Simulation summary

LDA predicts that InMg2Pd3 [P-3m1, No. 164] has an E_form of -0.72 eV atom⁻¹.

rVV10 predicts that Al2Cl2I3Br [P1] has an E_form of -1.25 eV atom⁻¹.

WC predicts that NbSi [Fm-3m] (remark: doubtful: it includes the strain energy of another functional's geometry) has an E_form of -0.26 eV atom⁻¹.

r2SCAN gives TiPd6In [P4/mmm] an E_form of -0.61 eV atom⁻¹.

PBEsol predicts that SnLi2F6 [P-31m, No. 162] has an E_form of -2.76 eV atom⁻¹.

RPA@r2SCAN gives CoZr2 [I4/mcm, No. 140] an E_form of -0.21 eV atom⁻¹. In the lab, it shows a formation enthalpy of -79.19 kJ/mol (298 K, direct synthesis calorimetry).

LDA predicts that CuIrRuNb [Pmmm, No. 47] (remark: doubtful: it includes the strain energy of another functional's geometry) has an E_form of -0.20 eV atom⁻¹.

OFR2 gives PtMoW2 [Pmmm, No. 47] an E_form of 0.09 eV atom⁻¹.

HSE06 gives SnC3Si6 [Cm] an E_form of 0.35 eV atom⁻¹.

WC gives Ti2CSb [R-3m, No. 166] (remark: doubtful: it includes the strain energy of another functional's geometry) an E_form of -0.74 eV atom⁻¹.

PET-OMat-S (machine-learned potential) predicts that ordered Ti2Ge0.5Si0.5 [I422, No. 97] has an E_form of -0.62 eV atom⁻¹.

PBEsol predicts that RbScCdBr6 [P312] has an E_form of -1.60 eV atom⁻¹.

PET-OMat-S (machine-learned potential) predicts that GaLi3I4 [I4/mmm, No. 139] has an E_form of -1.06 eV atom⁻¹.

OFR2 gives NiZrGe [P4/nmm, No. 129] an E_form of -0.79 eV atom⁻¹.

LDA predicts that ZnMoTa2 [P4/mmm, No. 123] has an E_form of -0.07 eV atom⁻¹.

r2SCAN predicts that H4NiO2Br2 [C2/m, No. 12] has an E_form of -0.96 eV atom⁻¹.

PBEsol predicts that Al2La2Sc [Cmmm, No. 65] has an E_form of -0.20 eV atom⁻¹.

LDA predicts that Ir3Fe [P2/m, No. 10] (remark: doubtful: it includes the strain energy of another functional's geometry) has an E_form of -0.01 eV atom⁻¹.

r2SCAN+SOC gives Be4CdS2Se3 [Imm2, No. 44] (remark: doubtful: it includes the strain energy of another functional's geometry) an E_form of -0.95 eV atom⁻¹.

LDA predicts that MgZnGeO4 [Imma] (remark: doubtful: it includes the strain energy of another functional's geometry) has an E_form of -2.27 eV atom⁻¹.

r2SCAN+SOC gives AlGa2SbTe3 [Cm, No. 8] an E_form of -0.37 eV atom⁻¹.

r2SCAN+SOC gives MoTa5N6 [P-6, No. 174] an E_form of -1.15 eV atom⁻¹.

PBEsol predicts that BaSrBi2B2S8 [Cm] has an E_form of -0.96 eV atom⁻¹.

WC gives Au5Ta [P4/mmm, No. 123] an E_form of -0.06 eV atom⁻¹.

LAK gives KLiMgO2 [C2/m] (remark: doubtful: it includes the strain energy of another functional's geometry) an E_form of -2.19 eV atom⁻¹.

r2SCAN gives Pb2Ge3C [Cm, No. 8] an E_form of 0.55 eV atom⁻¹.

HSE06 predicts that CdNaRbO2 [C2/m, No. 12] has an E_form of -1.12 eV atom⁻¹.

r2SCAN predicts that NbInMg4O8 [F-43m, No. 216] has an E_form of -2.77 eV atom⁻¹.

vdW-DF-C09 predicts that Ir2CaSrSi2 [P4mm, No. 99] has an E_form of -0.80 eV atom⁻¹.

r2SCAN+D3(BJ)-ATM predicts that MgGeP2O8 [C2/m, No. 12] has an E_form of -2.41 eV atom⁻¹.

r2SCAN predicts that Ni4PdSr [P-6m2, No. 187] has an E_form of -0.05 eV atom⁻¹.

PBEsol gives SnTlMn [I4mm, No. 107] an E_form of 0.34 eV atom⁻¹.